First-principles data

crystal & symmetry & method & theoretical band-gap energy [eV] & lab value \\
\hline
TlCu$_{3}$Al$_{4}$O$_{12}$ & Im$\bar{3}$ & DFT (r2SCAN) & 1.38 & - \\
Sr$_{2}$Ca$_{2}$GeTe$_{2}$ & Fdd2 & hybrid DFT (HSE06) & 1.55 & - \\
BaAl2O(BO3)2 & R32 & hybrid DFT (HSE06) & 6.39 & optical gap = 6.19 eV \\
Y$_{2}$GaVO$_{6}$ & P2$_{1}$/c & hybrid DFT (HSE06) & 2.93 & - \\